Calculated properties

WMoSe4 (space group C2/m), ultrathin sheet, 2 layers thick by PBE+D3(BJ) → electron affinity 3.8 eV
Hg4Zn4S7Se (space group P3m1), Bi substituting for S (site 4 of 7), 14.3% Bi by BLYP+D3(BJ) → computed E_LUMO − E_HOMO 0.000 eV
Ti6CN5 (space group Cmmm), neutral B interstitial, 24-atom cell, from the pure elements by WC (remark: doubtful: it includes the strain energy of another functional's geometry) → E_form 4.4 eV
KZn2Ga2 (space group P4/nmm) by SevenNet-l3i5 (machine-learned potential) → formation energy from the elements -0.1 eV per atom
GaInP2 (space group C2/m), Se substituting for P, 1 in 18 by PBE → DOS within ~0.4 eV of E_F 0.433 states/eV per atom
Mg4P2Se (space group P4/mmm), neutral antisite P on the Se sublattice, 28-atom cell, μ_i = μ_i(pure element) by PBE+D3(BJ) (remark: doubtful: it includes the strain energy of another functional's geometry) → E_form 1.7 eV
GaInTe5 (space group I-4), (100) facet, t_film = 15.9 Å by r2SCAN → valence band maximum below the vacuum level 5.7 eV
ZnCd3MgTe5 (space group R3m), (11-20) facet, t_film = 9.0 Å by PBEsol → surface energy 0.3 J/m^2
MoSSe (space group P-3m1), neutral antisite Se on the Mo sublattice, 24-atom simulation cell by PBE0 → computed E_LUMO − E_HOMO 1.185 eV
GaAlO3 (space group R3) by HSE06@PBE → computed largest spacing between adjacent energy levels near the Fermi level 5.700 eV, computed E_LUMO − E_HOMO 5.700 eV [experiment: GaAlO3 (alloy, R-3c): band gap = 6.45 eV (film, XPS energy-loss onset)]
AlTlPAs (space group P3m1), (11-20) facet, t_film = 8.2 Å by optB88-vdW → electron affinity 4.4 eV
Al2B2PN3 (space group Pm) by PBEsol → mass density 3.213 g/cm3, average nearest-neighbor distance ⟨d_NN⟩ 1.733 Å, length of lattice vector a 5.074 Å, length of lattice vector b 2.813 Å, unit-cell parameter c 5.382 Å, conventional unit cell angle β 91.37 degrees